DFT results

crystal; space group; system; theory; remark; result; observed
K2Hg2BiSb; P-6m2; at 2 GPa; PBEsol; -; volume 31.5 Å³ per atom; -
Tl2VCS; P-6m2; -; BLYP; -; "N(E) within ~0.2 eV of EF 0.426 states/eV per atom; spin polarisation near the Fermi level 78.93 %; maximum atom-resolved spin moment 1.350 Bohr magnetons"; -
rhombohedral Co3Pt3Ni2; R3m; -; revPBE; doubtful: it includes the strain energy of another functional's geometry; E_form 0.03 eV atom⁻¹; -
tetragonal TiSiO4; I41md; ε_biax = +0.75% in the (100) plane; rigid-ion Morse (force field); -; "energy relative to the unstrained structure 1.831 meV per atom; mean biaxial stress (tension positive) 4.096 GPa"; -
orthorhombic V2Co6P3; Pmmn; -; PBE; -; "cell length a 3.401 Å; lattice constant b 12.64 Å; c-axis lattice parameter 5.685 Å"; -
zincblende GaAs; F-43m; +1% uniaxial strain parallel to [110]; GFN1-xTB (tight binding); without LO-TO splitting; highest optical phonon frequency at Γ 213 cm⁻¹; unstrained GaAs (F-43m): highest zone-centre phonon = 269.1 cm⁻¹ (polycrystal, 295 K, micro-Raman)
tetragonal AlSb; P4/mmm; in the unit cell of SnSb; LAK; -; N(E) within ~0.2 eV of EF 0.491 states/eV per atom; -
orthorhombic Ga2BAs3; Imm2; ε_biax = -3% in the (010) plane; HSE06@PBE; -; computed minimum direct energy gap 1.274 eV; -
ScInO3; R32; +1% biaxial strain in the (0001) plane; r2SCAN; -; "cell length a 5.478 Å; c-axis lattice parameter 14.39 Å; mass density 5.538 g/cm^3; average nearest-neighbour interatomic distance 2.113 Å; distance from oxygen to the closest atom in its first coordination shell 2.091 Å; longest O bond length in the first coordination shell 2.279 Å"; -
TaVN2; P-6; -; PBE; -; "cell length a 5.093 Å; c-axis lattice parameter 5.595 Å; mass density 10.30 g/cm^3; average nearest-neighbour interatomic distance 2.047 Å"; -
trigonal CdBe5Se6; P3m1; -; PBEsol; -; volume 18.6 Å³ per atom; -
orthorhombic PdCoSi2; Pmc21; -; PBE; -; N(E) within ~0.2 eV of EF 0.296 states/eV per atom; -
monoclinic WMo3S2Se6; Cm; ε_biax = -3% in the (100) plane; r2SCAN+D3(BJ); doubtful; me* 0.48 m_0; -
monoclinic GaAlSb2; Cm; ε_biax = +2% in the (001) plane; PBE; -; volume 24.4 Å³ per atom; -
Pb2HfTiO6; R3m; -; SevenNet-0 (machine-learned potential); -; E_form -2.47 eV atom⁻¹; -
Ca2ZrTiO6; P4/mmm; at 6 GPa; PBE; -; volume 12.6 Å³ per atom; -